DFT results

Formula  Symmetry  System  measured  Method  Remark  Result
K₂PtSb₂  Cmcm  -  -  hybrid DFT (HSE06)  -  density 5.130 g/cm³; mean distance to the nearest neighbour 2.974 Å; lattice constant a 7.075 Å; lattice constant b 14.39 Å; lattice constant c 6.572 Å; mean distance from the Sb site to its 3 nearest neighbours 2.709 Å
Al₂C₃N₆  R3̄c  -  -  hybrid DFT (HSE06)  -  lowest optical phonon at the zone centre (negative if imaginary) 90.59 cm⁻¹
Ti4PtZn  Cmmm  -  -  r2SCAN+SOC  -  formation energy -0.5 eV/atom
CaAgSeCl  R3̄m  +3% biaxial strain in the (0001) plane, other dimensions held  -  rVV10  -  energy relative to the unstrained cell 13.78 meV/atom; mean in-plane stress, positive in tension 2.768 GPa
Na4AuIBrCl  P2/m  +1.6% uniaxial strain along [001]  -  DFT (r2SCAN)  -  lattice constant a 7.246 Å; lattice constant b 4.216 Å; lattice constant c 7.574 Å; density 4.043 g/cm³; mean distance to the nearest neighbour 2.944 Å; shortest distance from Au to its first shell of neighbours 3.033 Å
CaLiAl  P6̄2m  -  -  DFT (PBEsol)  -  volume 25 Å³/atom
LuRh₂PtB  P4/mmm  -  -  r2SCAN-L  -  formation energy -0.8 eV/atom
Ca₂HgO₃  R3̄m  -  -  DFT (PBEsol)  -  long-wavelength refractive index (mean over directions) 2.076; birefringence (extraordinary less ordinary index) 0.212
AlSe  Fm3̄m  on the lattice of InSe  -  DFT (r2SCAN)  -  mean distance to the nearest neighbour 2.931 Å; mean distance from the Al site to its 6 nearest neighbours 2.931 Å
Sr₂TeF₂  I4/mmm  -  -  hybrid DFT (HSE06)  -  computed band gap 3.1 eV
SnGe₂SiO₈  P2/m  -  -  hybrid DFT (HSE06)  -  volume 10 Å³/atom
hawleyite (CdS)  -  +1% uniaxial strain along [001]  unstrained CdS (F-43m): volume = 24.81 Å³/atom (diffraction)  DFT (r2SCAN)  -  volume 25 Å³/atom
MoRuIrO6  P3m1  -1% biaxial strain in the (0001) plane  -  HSE12s  -  density of states within about 0.2 eV of the Fermi level 0.168 states/eV per atom; spin polarisation near the Fermi level 20.62 %; largest spin moment on one atom 1.409 μB; energy relative to the unstrained cell 5.792 meV/atom; mean in-plane stress, positive in tension -6.773 GPa
HfNH  F-43m  -  -  SCAN+rVV10  -  volume 10 Å³/atom
CaAuMnSi₂  I4̄m2  -  -  hybrid DFT (HSE06)  -  net magnetic moment 0.8 μB/atom
MnSTe  F-43m  -  -  TM  doubtful: the cell isn't fully relaxed  computed band gap 0.0 eV
Sc₂PdAu  Fm3̄m  -  -  rSCAN  -  computed band gap 0.0 eV
HgSb₂Te₂Cl₂  C2/m  -  -  DFT (r2SCAN)  -  volume 31 Å³/atom
Na2MnSnCl6  R3  on the lattice of Na2MnSnBr6  -  DFT (r2SCAN)  -  lowest optical phonon at the zone centre (negative if imaginary) 39.05 cm⁻¹
AgZnSn  P63mc  -  -  DFT (PBEsol)  -  formation energy 0.1 eV/atom
Ti₆MoWGe₄  C2/m  -  -  HSE12s  -  density of states within about 0.4 eV of the Fermi level 0.572 states/eV per atom
α-ThSi2-type LaGe₂  -  +1.5% uniaxial strain along [001], other dimensions held  -  DFT (PBEsol)  doubtful  density of states within about 0.2 eV of the Fermi level 0.378 states/eV per atom
rock-salt GaTe  Fm3̄m  -2% uniaxial strain along [111]  unstrained GaTe (C2/m): volume = 29.94 Å³/atom (diffraction)  revTPSS  -  volume 24 Å³/atom
TaRuVN₃  P3  -  -  PBEsol+DMFT  -  largest lasting moment of a d shell in the paramagnet 0.262 μB; largest instantaneous moment of a d shell 1.695 μB; mass enhancement of the quasiparticles 1.240